Calculated properties

MACE-MPA-0 (machine-learned potential) run on L12 Fe₃Pt (space group No. 221), under 12 GPa finished: volume = 12 Å³ per atom; vs measured: Fe3Pt (Pm-3m) at ambient pressure: volume 14.49 Å³/atom (diffraction)
PBE run on Li2TaNbSe6 (space group R3) finished: volume = 22 Å³ per atom
PBEsol run on Hf3TiO8 (space group P-43m) finished: volume = 11 Å³ per atom
MACE-MPA-0 (machine-learned potential) run on strontium stannate (SrSnO₃) (space group No. 148), uniaxial strain ∥ [0001]: -2% finished: volume = 15 Å³ per atom; vs measured: unstrained SrSnO3 (Pnma): volume 13.13 Å³/atom (diffraction)